DFT results

## Ag3PdLi in I4mm
r²SCAN+rVV10 results
enthalpy of formation: -0.1 eV/atom

## ScB4 in P4/mbm, (111) face
DFT (LDA) results
work function φ: 4.0 eV

## Co4CaCsP4 in P4/mmm
DFT-r2SCAN results
shear modulus G: 38 GPa
modulus of elasticity: 96 GPa

## Dy2InSe in P63/mmc
DFT-r2SCAN results
ρ_calc: 8.12 g cm⁻³
energy above the convex hull of competing phases: 63 meV per atom
DOS at EF: 0.59 per eV per atom

## Ruddlesden-Popper Ti2Ca3O7
DFT-r2SCAN results
V/N: 12 Å³ per atom

## famatinite Cu3SbS4 in I-42m
r²SCAN+rVV10 results
V/N: 19 Å³ per atom
observed: volume 19.55 Å³/atom (diffraction)

## ludwigite-type Ni2CrO5B, (201) face
r²SCAN+U results
VBM depth below vacuum: 5.0 eV

## GaCd2AgS4 in I-42m, (001) face
r²SCAN+rVV10 results
surface energy σ: 0.7 J m-2

## TlGaF6 in R-3
r²SCAN+rVV10 results
remark: or more
minimum interband spacing to the next-higher band over near-edge electron states: 5.00 eV
splitting between the lowest and next conduction bands at the conduction band minimum: 5.00 eV

## ZB InP
an optimally tuned hybrid (PBE-based, with a spin-orbit correction) results
calculated lowest direct band gap minus fundamental band gap from the optimally tuned hybrid: 0.00 eV

## ZnHf3O in Cmcm
r²SCAN+rVV10 results
V/N: 16 Å³ per atom

## gamma-ZrH, (101) face
DFT-r2SCAN results
work function φ: 3.9 eV